{"formula": "GaAlSb2", "sg": "Pmc21", "xc": "PET-MAD-S 1.6+D3(BJ) (machine-learned potential)", "formation energy per atom [eV per atom]": -0.20}
{"formula": "C3 N1 Ru2 Ti2", "sg": "Cmmm", "xc": "BEEF-vdW", "formation energy per atom [eV per atom]": -0.15}
{"formula": "K2TeI4", "sg": "I4/mmm", "xc": "PET-MAD-S 1.6 (machine-learned potential)", "formation energy per atom [eV per atom]": -1.17}
{"formula": "La1 O2 Y1", "sg": "R-3m", "xc": "TM", "formation energy per atom [eV per atom]": -2.92}
{"formula": "Pd3In", "sg": "Pm-3m", "xc": "GGA-PBEsol", "formation energy per atom [eV per atom]": -0.44, "experiment": "Pd3In (I4/mmm): formation enthalpy = -212.6 kJ/mol, or -0.5509 eV/atom (powder, 320 K, liquid-tin solution calorimetry)"}
{"formula": "Au1 Pd2 V1", "sg": "P4/mmm", "xc": "TM", "formation energy per atom [eV per atom]": -0.20}
{"formula": "Au2 Mo1 Ni1", "sg": "P4mm", "xc": "GGA-PBEsol", "formation energy per atom [eV per atom]": 0.04}
{"formula": "NbNiSi", "sg": "P-62m", "xc": "HSE", "remark": "doubtful: it includes the strain energy of another functional's geometry", "formation energy per atom [eV per atom]": -0.70}
{"formula": "Ge2 Si1 Ti3 Zr3", "sg": "P-62m", "xc": "rMS-RPBEl", "formation energy per atom [eV per atom]": -0.83}
{"formula": "Cu4 Sn1 Zr1", "sg": "F-43m", "xc": "r²SCAN", "formation energy per atom [eV per atom]": -0.06}
{"formula": "Ru3 Zn1", "sg": "Pmmm", "xc": "r2SCAN+SOC", "formation energy per atom [eV per atom]": 0.11}
{"formula": "Bi1 Br6 Li2 Rb1", "sg": "R-3", "xc": "AM05", "formation energy per atom [eV per atom]": -1.55}
{"formula": "In2AlGa3Sb6", "sg": "P1", "xc": "r²SCAN", "formation energy per atom [eV per atom]": -0.24}
{"formula": "In1 Li1 Se2", "sg": "R-3m", "xc": "r²SCAN", "formation energy per atom [eV per atom]": -0.99}
{"formula": "Br4 Cs2 I2 Te1", "sg": "C2/m", "xc": "r²SCAN", "formation energy per atom [eV per atom]": -1.28}
{"formula": "Al1 C2 Co4 Fe2 Ga1", "sg": "I4/mmm", "xc": "DFT-LDA", "remark": "doubtful: it includes the strain energy of another functional's geometry", "formation energy per atom [eV per atom]": -0.22}
{"formula": "LuCuO2", "sg": "P63/mmc", "xc": "optB88-vdW", "formation energy per atom [eV per atom]": -2.60}
{"formula": "P1 V3", "sg": "Pm-3n", "xc": "r2SCAN+SOC", "formation energy per atom [eV per atom]": -0.72}
{"formula": "Pt2 Rh1 Ta1", "sg": "P4/mmm", "xc": "GGA-PBEsol", "formation energy per atom [eV per atom]": -0.69}
{"formula": "In1 La1 S2", "sg": "R-3m", "xc": "PET-OMAD-S (machine-learned potential)", "formation energy per atom [eV per atom]": -1.34}
{"formula": "I5 In1 K2", "sg": "C2", "xc": "r²SCAN", "formation energy per atom [eV per atom]": -1.30}
{"formula": "In6 S1 Te5", "sg": "Cm", "xc": "HSE06+D3(BJ)", "formation energy per atom [eV per atom]": -0.41}
{"formula": "Al1 As2 Ga2 P1", "sg": "I-4m2", "xc": "PET-OMat-S (machine-learned potential)", "formation energy per atom [eV per atom]": -0.40}
{"formula": "Cu1 In3 Ni1", "sg": "P3m1", "xc": "HSE", "remark": "doubtful: it includes the strain energy of another functional's geometry", "formation energy per atom [eV per atom]": -0.16}